Simulation summary

KMgBiCl₆ in P312, pressurized to 3 GPa / r2SCAN / V/N 26 Å^3/atom
CuAl₃P₂Te₂ in P4̄m2 / PBEsol+U+SOC / V/N 24 Å^3/atom
AsInO₃ in Pnma / GAM / V/N 13 Å^3/atom
MoCo₄Al₅ in P4/mmm, -3% (100) biaxial strain / r2SCAN / V/N 12 Å^3/atom
ordered Mg₀.₅Cd₀.₅B₂ in Pmma / PBEsol / V/N 10 Å^3/atom
SrScIr₂Ga₂ in P3̄m1 / r2SCAN / V/N 20 Å^3/atom
LiNbO3-type ZnPbO₃ in R3c / PBEsol / V/N 12 Å^3/atom
hcp Cd, pressurized to 3 GPa / PBEsol (remark: doubtful: the k-mesh, or the interpolation on it, may be too coarse) / V/N 20 Å^3/atom; vs measured: Cd (P63/mmc) at ambient pressure: volume = 21.59 Å³/atom (diffraction)
La₃YLu₂O₉ in P3m1, under uniaxial strain of +1% in the [0001] direction / MACE-MPA-0 (machine-learned potential) / V/N 15 Å^3/atom
MoIrRh₃Ni₃ in P4̄m2 / MACE-MPA-0 (machine-learned potential) / V/N 13 Å^3/atom
AuAl in P2₁/m / HSE06 / V/N 17 Å^3/atom
Sr₃Mg₂Cu₂As₄ in P3̄m1 / PET-OMat-S+D3(BJ) (machine-learned potential) / V/N 23 Å^3/atom
CaAuBi in P6₃/mmc, pressurized to 2 GPa / WC / V/N 25 Å^3/atom; vs measured: CaAuBi (F-43m) at ambient pressure: volume = 26.80 Å³/atom (diffraction)
MnFe2Pd2Ni7 in Pmm2, -3% biaxial strain in the (001) plane / MACE-MPA-0 (machine-learned potential) / V/N 12 Å^3/atom
Ti4MoSi3 in Cmmm, at 8 GPa / PET-OMAD-S (machine-learned potential) / V/N 14 Å^3/atom
Heusler TaCo₂Al, -1% (001) biaxial strain / r2SCAN / V/N 13 Å^3/atom
Cd4HgSTe4 in R3m / HSE06 / V/N 33 Å^3/atom
ordered CaCd₀.₅Zn₀.₅OS in P3m1 / LDA / V/N 17 Å^3/atom
Au₅NiAs in P4/mmm / r2SCAN+rVV10 / V/N 17 Å^3/atom
Nb₂NiAs in P2₁/m / PET-OMat-S (machine-learned potential) / V/N 16 Å^3/atom
Ta₂O₅ in Pbam / r2SCAN / V/N 17 Å^3/atom; vs measured: Ta2O5 (Pmmm): volume = 12.73 Å³/atom (diffraction)
chalcopyrite MgSiAs₂ in I4̄2d, -3% (100) biaxial strain / SevenNet-0 (machine-learned potential) / V/N 24 Å^3/atom
ordered Sb₀.₅P₀.₅As₂Al₂ in Imm2, pressurized to 6 GPa / GFN1-xTB (tight binding) / V/N 21 Å^3/atom
Rh5Ag in Cmmm / r2SCAN+rVV10 / V/N 14 Å^3/atom